Computed values

We ran DFT (PBEsol) on a La-on-Sr substitution in BiSr4P2 [I-42d] (substitution level 1/16) and found that its density of states within about 0.4 eV of the Fermi energy is 0.661 states/eV per atom. We ran HISS on Mo2TiZr3N6 [P-1] and found that its density of states within about 0.4 eV of the Fermi energy is 0.247 states/eV per atom. We ran DFT-LDA on Heusler AlCo2Ta and found that its density of states within about 0.4 eV of the Fermi energy is 0.819 states/eV per atom and its largest local magnetic moment (spin contribution) is 0.633 μ_B. As measured, it has an ordered moment of 0.75 μB (for Co). We ran HSE06 hybrid DFT on a neutral Fe vacancy in YFePdSi2 [I-4m2] (25-atom cell) and found that its density of states within about 0.4 eV of the Fermi energy is 0.285 states/eV per atom. When a S-on-Te substitution in Sb3Te2Se2 [C2/m] (25% S-doped) is calculated with DFT (PBEsol), the density of states within about 0.4 eV of the Fermi energy is 0.385 states/eV per atom. When a neutral Pd-on-Pt antisite (7-fold site) in SrCa2Pt8Pd [C2/m] (36-atom cell) is calculated with HSE06 hybrid DFT, the density of states within about 0.4 eV of the Fermi energy is 0.470 states/eV per atom. We ran r2SCAN+SOC on CaPtP [P-3m1] (remark: doubtful) and found that its density of states within about 0.4 eV of the Fermi energy is 0.420 states/eV per atom. We ran r2SCAN meta-GGA on a neutral vanadium antisite on the Cr site (next to 2 Cr and 6 V) in Cr5V3 [Im-3m] (supercell of 32 atoms) and found that its density of states within about 0.4 eV of the Fermi energy is 0.818 states/eV per atom. We ran rMGGAC on a Si-on-C substitution (site 5 of 5) in Nb9TaC5 [P3m1] (20% Si-doped) and found that its density of states within about 0.4 eV of the Fermi energy is 0.439 states/eV per atom. When Pt5Rh2Ru7 [P3m1] is calculated with r2SCAN+rVV10, the density of states within about 0.4 eV of the Fermi energy is 1.157 states/eV per atom. We ran DFT-LDA on TlY3 [R-3m] (at a (111) biaxial strain of +0.75%) and found that its density of states within about 0.4 eV of the Fermi energy is 1.220 states/eV per atom. When HfZr2Ti5N8 [R3m] is calculated with BLYP, the density of states within about 0.4 eV of the Fermi energy is 0.417 states/eV per atom.